First-principles data

| compound | space group | system | functional | remark | result | experiment |
|---|---|---|---|---|---|---|
| Ca₂RuRhO₆ (110) | C2/m | 5.9 Å thick | PBEsol | - | DOS within ~0.2 eV of EF 0.401 states/eV per atom; near-EF spin polarization 31.90 %; maximum spin magnetic moment on a single atom 0.695 μ_B | - |
| Cd₆HgSe₇ | R3m | neutral interstitial Li atom, 42-atom supercell, referenced to the pure elements | PBEsol | - | E_f -0.75 eV | - |
| ZnV2O4 | I41/amd | - | PBEsol | not the ground state | DOS within ~0.4 eV of EF 0.655 states/eV per atom; near-EF spin polarization 70.76 %; maximum spin magnetic moment on a single atom 1.499 μ_B | ordered moment = 0.65 μB (for V, 1.8 K, neutron powder diffraction) |
| CuInSn | P4₂/mmc | - | HSE06 | doubtful: it includes the strain energy of another functional's geometry | heat of formation -0.02 eV per atom | - |
| LiS | Fmmm | - | PBEsol | doubtful | length of lattice vector a 6.238 Å; unit cell dimension b 6.240 Å | - |
| cubic AlN | F4̄3m | Ru replacing Al, 6.25% Ru doping | PBEsol | - | total spin magnetic moment of the cell 0.979 μ_B; maximum spin magnetic moment on a single atom 0.348 μ_B | - |
| Mg₃CdZn₂O₆ | Pmm2 | Cu replacing Zn (site 1 of 2), 1/8 substitution | r²SCAN | - | substitution energy E_sub 2.56 eV | - |
| Cu₆Zn₅Al | Cmmm | - | PET-MAD-S 1.6 (machine-learned potential) | - | heat of formation -0.15 eV per atom | - |
| GeS | R3m | P replacing S, 1/16 substitution | PBEsol | - | substitution energy E_sub 0.86 eV | - |
| AgAl₇ | R3̄m | neutral interstitial H atom, Ag-rich environment, 32 atoms per supercell | mBEEF | doubtful: it includes the strain energy of another functional's geometry | E_f 0.82 eV | - |
| AuCoO₂ | R3̄m | - | HSE12s | - | calculated direct band gap 2.812 eV | - |
| TiPd₇ (100) | I4/mmm | 7.7 Å thick | PET-OMAD-S (machine-learned potential) | - | E_surf 1.88 J m⁻² | - |
| TiNiAg (110) | I4mm | 6.7 Å thick | PBEsol | - | workfunction 4.51 eV | - |
| Sc₂Zn (100) | I4/mmm | 6.5 Å thick | HISS | - | calculated energy band gap 0.00 eV | - |
| Cs₄RhO₄ (010) | C2/m | 13.2 Å thick | PBEsol | - | net spin moment 0.33 μ_B/atom | - |
| Sc2Ti2Sn2N | I4/mmm | - | r2SCAN+rVV10 | - | calculated energy band gap 0.00 eV | - |
| InSbS4 | P2/m | sheet, 2 layers | r2SCAN+rVV10 | - | energy of cleavage 0.29 J m⁻² | - |
| Ca₂TaPt₃Si₄ | C222 | Au replacing Pt (4-fold site), 1/9 substitution | PBEsol | - | DOS within ~0.4 eV of EF 0.415 states/eV per atom | - |
| TaP | I4₁md | - | rMS-RPBEl | - | calculated occupied-unoccupied gap 0.000 eV | - |
| LiZrPtGa (110) | F4̄3m | 6.7 Å thick | HSE12 | - | calculated energy band gap 0.00 eV | - |
| LiTlZnSe₂ (010) | C2/m | 6.2 Å thick | r²SCAN | - | E_surf 0.38 J m⁻² | - |
| ordered MgHf₀.₇₅Zr₀.₂₅Ni₂ | I4/mmm | - | r²SCAN | - | average volume per atom 14.8 Å³ per atom | - |
| In8P4As3Sb | P3m1 | neutral P vacancy (site 3 of 4), 48-atom cell, from the pure elements | PET-OMat-S (machine-learned potential) | - | E_f 2.05 eV | - |
| ikunolite (Bi4S3) | R-3m | neutral Bi interstitial, 28-atom cell, Bi-rich | r2SCAN+D3(BJ) | - | E_f 1.78 eV | - |